DFT results

When Bi2IrVTe6 (bismuth iridium vanadium telluride) (P2_1) is calculated with r2SCAN+rVV10, the volume is 29 Å³/atom. We ran r2SCAN+rVV10 on Mg2(SO4)S (P2_1/c) and found that its volume is 14 Å³/atom. When Ni2NbSi (nickel niobium silicide) (P-3m1) is calculated with r2SCAN, the volume is 12 Å³/atom. We ran r2SCAN+rVV10 on Ag2Zn3SiAs4 (P-3m1) and found that its volume is 20 Å³/atom. When Sn3NbTe5 (tin niobium telluride) (P3) is calculated with r2SCAN+rVV10, the volume is 32 Å³/atom. When indium antimonate (P2_1/c) is calculated with r2SCAN+rVV10, the volume is 12 Å³/atom. When VNiSi2 (vanadium nickel silicide) (Immm) is calculated with r2SCAN, the volume is 12 Å³/atom. When Hg3(BH4)2Te2 (C2) is calculated with r2SCAN+rVV10, the volume is 16 Å³/atom. We ran r2SCANh on lithium aluminium hydride (Cmmm) and found that its volume is 9 Å³/atom. As measured, LiAlH4 (P21/c) has a volume of 11.47 Å³/atom (diffraction). When Zn2Fe3In6VO18 (P-62m) is calculated with r2SCAN+U, the volume is 12 Å³/atom. When MgSb2S4 (Pnma) is calculated with r2SCAN+rVV10, the volume is 23 Å³/atom. When ZnHfN (Pmm2) is calculated with r2SCAN, the volume is 13 Å³/atom.